Ca1 Mo1 O4 (No. 141), neutral vacant Mo site (Va$_{\mathrm{Mo}}$), 48 atoms per supercell | DFT-r2SCAN | theoretical widest band gap in the vicinity of the Fermi level: 2.046 eV | theoretical HOMO-LUMO energy gap ΔE$_{HL}$: 2.046 eV; vs experimental value: undoped Ca1 Mo1 O4 (I41/a): band gap = 3.87 eV (powder, optical band gap)